Task: estimate the PBEsol result for BiAgCa₂O₄ (Pmc2₁).
Answer: V/N 14.4 Å^3/atom

Task: estimate the SevenNet-0 (machine-learned potential) result for RuVO4 (Cmmm) (-1% biaxial strain in the (001) plane) (remark: doubtful: it relaxed to a cell whose proportions differ from the given one's by over 8%).
Answer: V/N 10.5 Å^3/atom

Task: estimate the revPBE+D3(BJ) result for ZnCdSeTe (R3m).
Answer: V/N 28.0 Å^3/atom

Q: What does MACE-MPA-0 (machine-learned potential) give for Sn₂NiAu (P6̄m2) ((0001) in-plane biaxial strain of -1.2%)?
A: The V/N is 20.3 Å^3/atom.

Q: What does PET-MAD-S 1.6+D3(BJ) (machine-learned potential) give for Ga₄TeSeS₂ (P3m1) ((0001) in-plane biaxial strain of -0.8%)?
A: The V/N is 23.9 Å^3/atom.

Q: What does GFN1-xTB (tight binding) give for ordered Si₀.₅Ge₀.₅ (P6̄m2) ((0001) in-plane biaxial strain of -1.6%)?
A: The V/N is 22.7 Å^3/atom.

Q: What does rigid-ion Morse (force field) give for ordered Ge₀.₅Sn₀.₅O₂ (Cmmm)?
A: The V/N is 10.6 Å^3/atom.

Q: What does r2SCAN+D3(BJ)-ATM give for zincite (zinc oxide) (ε_[11̄00] = +1%, uniaxial)?
A: The V/N is 11.8 Å^3/atom.
When unstrained ZnO (P63mc) is measured, the volume is 11.90 Å³/atom (293 K, diffraction).

Q: What does PBE give for Pb₃Cd₄Sr₄Te₃ (Cm) ((001) in-plane biaxial strain of -4.5%)?
A: The V/N is 32.6 Å^3/atom.

Q: What does PBE give for Ga₇Te₁₀ (R32) ((0001) in-plane biaxial strain of +1%)?
A: The V/N is 33.9 Å^3/atom.
Experiment gives unstrained Ga7Te10 (R32) a volume of 31.10 Å³/atom (diffraction).

Task: estimate the LDA result for LiBiO2 (P-6m2).
Answer: V/N 15.5 Å^3/atom
When LiBiO2 (Ibam) is measured, the volume is 14.51 Å³/atom (diffraction).

Task: estimate the RPBE result for α-germanium telluride.
Answer: V/N 29.6 Å^3/atom
Measurements on GeTe (Fm-3m) find a volume of 27.16 Å³/atom (diffraction).

Task: estimate the rev-vdW-DF2 result for TaWP₂I₂ (P6̄m2).
Answer: V/N 21.3 Å^3/atom

Q: What does LDA give for BaPbTiSnO6 (F-43m) (+1.2% uniaxial strain along [001])?
A: The V/N is 12.8 Å^3/atom.

Q: What does PET-OMAD-S (machine-learned potential) give for ScZnAlO4 (R3m) (+1% biaxial strain in the (0001) plane)?
A: The V/N is 10.9 Å^3/atom.

Task: estimate the PET-OMAD-S (machine-learned potential) result for ditungsten carbide (W₂C) (P3̄1m) ((0001) in-plane biaxial strain of -2.25%).
Answer: V/N 12.2 Å^3/atom